Simulation summary

According to r²SCAN, brookite titania has a calculated band gap of 2.68 eV. In experiments on TiO2 (Pbca), the band gap is 3.3 eV (brookite, approximate value).

At the LDA level, TlAlO2 (Fd-3m) shows a volume of 15.7 Å³/atom. Experiment gives TlAlO2 (R-3m) a volume of 14.90 Å³/atom (diffraction).

At the GGA-PBE level, Li2CaSiO4 (lithium calcium silicate) (I-42m) shows an electron effective mass of 0.50 m_e.

At the GGA-PBEsol level, Li3AlH6 (R-3) (+3% uniaxial strain along [0001], other dimensions held) (remark: without LO-TO splitting) shows a highest zone-center phonon of 1596 cm-1. In the lab, unstrained Li3AlH6 (R-3) shows a highest zone-centre phonon of 1604 cm⁻¹ (Raman).

According to PW91, PbS2Sn (Pmm2) has a calculated band gap of 0.00 eV. Measurements on PbS2Sn (Pnma) find an optical gap of 1.05 eV.

According to GGA-PBEsol, In5Ga3P8 (C2) has a mean distance from the P site to its first shell of neighbours of 2.435 Å.

According to GGA-PBE, a free-standing 2D crystal of InSb3Se2Te4 (in-plane uniaxial ε = +1.5%, ⊥ shortest lattice translation) has a transverse strain in the plane of -0.298 %.

At the r²SCAN level, MoTaW2 (C2/m) (C2/m atomic arrangement with 44% mixed pairs) shows a lattice constant a of 5.509 Å, a lattice constant b of 9.054 Å, a lattice constant c of 2.778 Å, a density of 16.39 g/cm³ and a mean distance to the nearest neighbour of 2.755 Å.